When LaMn2NSi2 [Cmmm, No. 65] (-0.5% axial strain in the [100] direction) is calculated with r2SCAN, the net spin moment is 0.00 Bohr magnetons per atom.

We ran rSCAN on Al4As5In2Sb [P3m1, No. 156] (under biaxial strain of +1% in the (0001) plane) and found that its calculated band gap is 0.80 eV.

When AlLi2 [Immm, No. 71] is calculated with PBEsol, the near-Fermi-level density of states (DOS, window half-width ≈ 0.4 eV) is 0.278 states/eV per atom.

We ran HSE06 on Br5HfIIn2 [I4mm, No. 107] and found that its calculated band gap is 3.16 eV.

We ran PBEsol on AlIn5N7Y [R3m, No. 160] and found that its calculated band gap is 0.73 eV.

We ran PET-OMat-S (machine-learned potential) on Ca5Mn5O13 [P4/m] (remark: not the ground state) and found that its wavenumber of the lowest-lying optical phonon at the Brillouin zone centre (negative if imaginary) is -73.31 1/cm.

We ran PBEsol on PRhRu [F-43m, No. 216] and found that its near-Fermi-level density of states (DOS, window half-width ≈ 0.2 eV) is 0.973 states/eV per atom, its mean Fermi velocity ⟨v_F⟩ is 4.657 10⁵ m/s, its VRH shear modulus G is 77.78 GPa, its E_Hill is 212.0 GPa, its elastic tensor component C11 is 488.6 GPa and its elastic tensor component C12 is 142.4 GPa.

When C7Si2Ti2W3 [R3m, No. 160] (at 1.5 GPa) is calculated with BEEF-vdW, the calculated band gap is 0.00 eV.

When Ge3Pu [Pm-3m, No. 221] is calculated with PBEsol (remark: not the ground state), the volume per atom is 18.4 Å³ per atom.

When YSc2Te3 [P-3m1] is calculated with LDA (remark: doubtful: it includes the strain energy of another functional's geometry), the enthalpy of formation is -1.25 eV atom⁻¹.

When Mo4Ti3 [I4/mmm, No. 139] is calculated with HSEsol, the calculated band gap is 0.00 eV.

We ran r2SCAN on AsCuMg [I41md, No. 109] and found that its volume per atom is 17.7 Å³ per atom. When AsCuMg (P4/nmm) is measured, the volume is 16.31 Å³/atom (diffraction).

When Sn3S2Te4 [P3m1] is calculated with HSE06+D3(BJ) (remark: doubtful: it includes the strain energy of another functional's geometry), the enthalpy of formation is -0.20 eV atom⁻¹.

We ran AM05 on Cu2GeSTe2 [Imm2, No. 44] and found that its near-Fermi-level density of states (DOS, window half-width ≈ 0.2 eV) is 0.270 states/eV per atom.

When GaKTe2 [I-42d, No. 122] is calculated with LDA, the calculated band gap is 1.30 eV.

We ran PBEsol on Co2NiTa [P4/mmm, No. 123] and found that its net spin moment is 0.19 Bohr magnetons per atom.